Within r²SCAN+rVV10, Ca₃Cd₂O₅ in #12 is found to have a volume of 13.3 Å³ per atom.

Within HSE06 hybrid DFT, FeO (iron(II) oxide) in #15 is found to have a volume of 10.2 Å³ per atom. Measurements on FeO (R-3m) find a volume of 10.05 Å³/atom (10 K, diffraction).

Within r2SCAN meta-GGA, CoLaRuSi₂Sr in #115 is found to have a volume of 22.8 Å³ per atom.

Within r2SCAN meta-GGA, Hf₂N₆RbW₃ in #187 is found to have a volume of 11.6 Å³ per atom.

Within r²SCAN+rVV10, tetragonal NaTaO3 in P4/mbm is found to have a volume of 11.8 Å³ per atom. In experiments on NaTaO3 (Pnma), the volume is 12.54 Å³/atom (diffraction).

Within r2SCAN meta-GGA, InPd in #191 is found to have a volume of 20.3 Å³ per atom.

Within r2SCAN meta-GGA, CoIr₄Ni₂OsPt₂ in #123 is found to have a volume of 13.5 Å³ per atom.

Within r²SCAN+U, GeMg₃₅Mn₄O₄₀ in #8 is found to have a volume of 9.6 Å³ per atom.

Within r2SCAN meta-GGA, C₇Sc₄Ta₃ in #166 is found to have a volume of 11.8 Å³ per atom.

Within r²SCAN+rVV10, BrClSi in #63 is found to have a volume of 32.9 Å³ per atom.

Within r2SCAN meta-GGA, CuNiO₂ in #166 is found to have a volume of 10.3 Å³ per atom.

Ba₃O₉Y₄ in #155 was studied in r2SCAN meta-GGA, where its volume equals 17.1 Å³ per atom.